First-principles data

Crystal & Symmetry & System & expt. & Functional & Remark & Result \\
\hline
Cs2Mg2(NH2)Br5 & Amm2 & - & - & derived from HSE06, and from the study of self-trapping (r²SCAN+rVV10, with the carrier's self-interaction removed), with any spin-orbit correction & - & calculated band gap, with any spin-orbit shift, less the depth of the self-trapped hole's level 2.89 eV \\
orthorhombic sodium yttrium orthosilicate (NaYSiO$_{4}$) & Pnma, No. 62 & (010) surface plane & - & the study of adsorption in HSE06 (starting from r²SCAN's structures) & - & adsorption energy of H by HSE06 0.90 eV \\
orthorhombic AcTh$_{2}$P$_{3}$ & Immm, No. 71 & - & - & DFT-r2SCAN & - & magnetic moment 0.00 μB/atom \\
1T-iridium ditelluride & - & - & IrTe2 (C2): volume = 23.77 Å³/atom (100 K, diffraction) & DFT-r2SCAN & - & volume 25.1 Å³/atom \\
tetragonal Ta$_{14}$HgTe$_{2}$Se$_{2}$ & P$\bar{4}$m2, No. 115 & - & - & DFT-r2SCAN & - & volume 22.0 Å³/atom \\
Cu2O & P21/m & (100) surface & Cu2O (Pn-3m): ionisation energy = 5.15 eV (photoemission threshold) & r²SCAN+U+rVV10 & - & ionization potential 4.87 eV \\
rhombohedral sodium metathioantimonite (NaSbS$_{2}$) & R$\bar{3}$, No. 148 & - & - & the study of doping limits (r²SCAN, against HSE06's band edges) & - & p-type doping limit above the valence-band top 1.26 eV; n-type doping limit below the conduction-band bottom 0.60 eV; lower doping limit 0.60 eV \\
tetragonal Ba$_{3}$Hf$_{2}$O$_{7}$ & I4/mmm, No. 139 & - & - & r²SCAN+rVV10 & - & volume 15.7 Å³/atom \\
orthorhombic La$_{2}$TiO$_{5}$ & - & (010) surface plane, slab: large & - & the study of adsorption in HSE06 (starting from r²SCAN's structures) & - & adsorption energy of OH by HSE06 2.01 eV \\
monoclinic Ba$_{12}$V$_{4}$O$_{19}$ & C2/m, No. 12 & - & - & DFT-r2SCAN & the magnetic order is undecided & magnetic moment 0.11 μB/atom \\
BaAl2ZrO6 & P-1 & (001) surface & - & DFT-r2SCAN & - & adsorption energy of H2O by the try's functional -0.64 eV \\
triclinic Y$_{7}$TcSi$_{8}$O$_{28}$ & P1, No. 1 & - & - & DFT-r2SCAN & - & bulk modulus 115 GPa \\
palmierite-type Ba$_{3}$Nb$_{2}$O$_{8}$ & - & - & - & r²SCAN+rVV10 & - & bulk modulus 78 GPa \\
tetragonal CdBe$_{4}$Te$_{5}$ & I$\bar{4}$, No. 82 & (132) surface plane & - & r²SCAN+rVV10 & - & surface energy 0.51 J/m2 \\
tetragonal CdIn$_{2}$SnP$_{4}$ & I$\bar{4}$2m, No. 121 & - & - & r²SCAN+rVV10 & - & magnetic moment 0.00 μB/atom \\
monoclinic Ba$_{2}$Ca$_{2}$SnTe$_{5}$ & C2, No. 5 & interstitial hydrogen (H$_\text{i}$) & - & the study of a defect (r²SCAN, against HSE06's band edges) & - & defect's formation energy in mid-gap, under the growth that favours it 1.41 eV \\
monoclinic YPS (Y$_{2}$Si$_{2}$O$_{7}$) & P2/c, No. 13 & - & Y2Si2O7 (γ, P21/c): bulk modulus = 112 GPa (ceramic) & r²SCAN+rVV10 & - & bulk modulus 131 GPa \\
orthorhombic Ta$_{5}$Ni$_{13}$Pd$_{2}$ & Pmmn, No. 59 & - & - & DFT-r2SCAN & - & magnetic moment 0.00 μB/atom \\
SnGeS4 & Pban & - & - & r²SCAN+rVV10 & - & magnetic moment 0.00 μB/atom \\
Bi2SbO6 & C2/c & (100) surface, slab: large & - & the study of adsorption in HSE06+D4 (starting from r²SCAN's structures) & - & adsorption energy of OH by HSE06+D4 2.31 eV \\
Ba4Eu4Zn3PtO15 & P63mc & - & - & DFT-HSE06 & - & calculated band gap 1.98 eV \\
monoclinic Y$_{5}$Sc$_{2}$Ni$_{2}$ & C2/c, No. 15 & - & - & a learned potential, on a structure that the potential relaxed and DFT didn't & - & volume by a learned potential, on a structure that it relaxed and DFT didn't 25.15 Å³ per atom; formation energy by a learned potential, on a structure that it relaxed and DFT didn't -0.198 eV per atom; energy above rivals by a learned potential, on a structure that it relaxed and DFT didn't 30 meV per atom \\
La3Sb5O12 & I-43m & - & - & DFT-r2SCAN & - & calculated band gap 3.65 eV \\
rhombohedral Sc$_{3}$ZrN & R3m, No. 160 & - & - & DFT-r2SCAN & - & shear modulus 52 GPa; Young's modulus 131 GPa \\